DFT results

formula & space group & system & method & remark & result & measured \\
\hline
Ca$_5$Te$_3$ & #129 & - & r2SCAN+rVV10 & - & shear modulus of elasticity 20 GPa; modulus of elasticity 49 GPa & - \\
HgVO$_3$ & #2 & - & r2SCAN+rVV10 & - & atomic volume 13.7 Å³ per atom & - \\
Li2Ba3Cu2MgGe2SiS12 & P1 & - & r2SCAN & - & formation enthalpy -1.29 eV atom⁻¹ & - \\
tungsten sulfoselenide (WSeS) & #7 & - & vdW-DF3-opt2 & - & formation enthalpy -0.73 eV atom⁻¹ & - \\
Li$_4$SrO & #129 & (110)-oriented surface & r2SCAN & on (110), N next to Sr, H to O and Sr & r2SCAN activation energy for dissociation of adsorbed NH$_3$ 0.59 eV; E$_{TS}$ for NH$_3$ dissociation in r2SCAN -0.04 eV & - \\
La$_2$PtAuBi$_2$ & #164 & - & r2SCAN+D4 & - & theoretical density 11.04 g/cc; decomposition energy ΔE$_d$ (compound minus competing phases) 81 meV per atom; total density of states (TDOS) at E$_F$ 0.32 per eV per atom & - \\
RbCu$_2$PaS$_4$ & #63 & - & r2SCAN & - & bulk elastic modulus 32 GPa & - \\
CuGeSbTe & P-421m & - & r2SCAN+rVV10 & - & shear modulus of elasticity 26 GPa; modulus of elasticity 68 GPa & - \\
wadsleyite (magnesium orthosilicate) & #74 & - & HSE06 & - & formation enthalpy -2.88 eV atom⁻¹ & formation enthalpy = -2139 kJ/mol (wadsleyite, 298 K) \\
K$_3$Na$_3$Ge$_4$O & #186 & (11-20)-oriented surface & r2SCAN & - & surface energy σ 0.30 J m⁻² & - \\
GeSi6N4 & P21 & neutral N vacancy & r2SCAN & - & net magnetic moment of the vacancy supercell relative to the pristine supercell 1 μB & - \\
Ti$_8$NiIn$_3$B$_{12}$ & #147 & - & r2SCAN & - & atomic volume 11.0 Å³ per atom & - \\
K$_3$Pd$_8$Hg & #156 & (11-20)-oriented surface & r2SCAN & - & work function Φ 3.34 eV & - \\
Sc$_3$MgNi$_4$ & #166 & - & r2SCAN & - & formation enthalpy -0.40 eV atom⁻¹ & - \\
SnGe2Si & I-42d & (102) surface & the study of adsorption in HSE06+D4 (starting from r2SCAN's structures) & - & E$_{ads}$(O) from HSE06+D4 -0.54 eV; E$_{ads}$(S) from HSE06+D4 -0.69 eV; ΔE_O* − ΔE_S* at the HSE06-D4 level 0.15 eV & - \\
half-Heusler HfPdSn & - & neutral $\mathrm{V_{Sn}}$, Sn-rich & r2SCAN & - & formation energy E$_f$ 4.74 eV & - \\
hafnium nitride (HfN) & #194 & - & r2SCAN & - & formation enthalpy -1.92 eV atom⁻¹ & HfN (Fm-3m): formation enthalpy = -373.6 kJ/mol (298 K, Kubaschewski thermochemical tables) \\
Ba$_2$Ag$_2$O$_5$ & #55 & (130)-oriented surface & r2SCAN & - & surface energy σ 0.80 J m⁻² & - \\
wurtzite mercury sulfide & - & (10-10)-oriented surface & r2SCAN & on (10−10), nearest to Hg and S & E$_a$(H$_2$(g) dissociative adsorption, r2SCAN) 1.05 eV; E$_{TS}$ for H$_2$ dissociation in r2SCAN 1.05 eV & - \\
GeAs$_2$O$_7$ & #2 & - & r2SCAN+rVV10 & - & DOS effective mass of electrons m$_{de}$ 0.45 m0; DOS effective mass m$_d$* for holes 6.89 m0; smallest vertical gap to the next band up among states near the conduction band edge 1.97 eV; electron effective mass in the lightest direction 0.43 m0; largest principal value of the conduction-band effective mass tensor 0.49 m0; abs(E$_c$↑ − E$_c$↓) 0.00 eV & - \\
Bi2O3 & Ia-3 & - & HSE06 & - & net spin moment 0.00 μ_B/atom & - \\
Hg$_3$Ga$_2$Sn$_6$I$_{14}$Br$_2$Cl$_8$ & #2 & - & HSE06+D3 & - & formation enthalpy -0.70 eV atom⁻¹ & - \\
Hf2Ru & P-3m1 & (10-10) surface & PBEsol & perhaps lowered by a distortion & surface energy σ 1.86 J m⁻² & - \\
Ni$_{43}$Au$_{14}$Al$_2$ & #147 & - & r2SCAN & - & theoretical density 12.15 g/cc; decomposition energy ΔE$_d$ (compound minus competing phases) 49 meV per atom; cohesive energy 4.33 eV atom⁻¹ & - \\
SrPdO$_3$ & #63 & - & r2SCAN & - & atomic volume 12.3 Å³ per atom & - \\
Ti2TaC2As2 & P-3m1 & - & r2SCAN & - & shear modulus of elasticity 88 GPa; modulus of elasticity 228 GPa & - \\
Lu$_5$Co$_4$Ge$_{10}$ & #127 & (110)-oriented surface, another cut, no spin & r2SCAN & - & surface energy σ 1.48 J m⁻² & - \\